AlIr₂Y₂ [C2/c, #15] by r²SCAN → volume 20.4 Å3/atom
NaYSe2 [R-3m] by r²SCAN+rVV10 → volume 25.1 Å3/atom
Na₄SiO₄ [P4̄2₁c, #114] by r²SCAN → volume 12.2 Å3/atom [measured: Na4SiO4 (P-1): volume 12.71 Å³/atom (diffraction)]
CsAsO₃ [R3̄, #148] by vdW-DF3-opt2 → volume 18.7 Å3/atom
Co₄La₃Ge₂Si₂ [Immm, #71] by r²SCAN → volume 18.9 Å3/atom
ZnCuMg [Imma, #74] by r²SCAN → volume 14.8 Å3/atom
RhB [P-6m2] by r²SCAN → volume 10.4 Å3/atom
Ru₂CaGeN [Cmcm, #63] by r²SCAN → volume 15.4 Å3/atom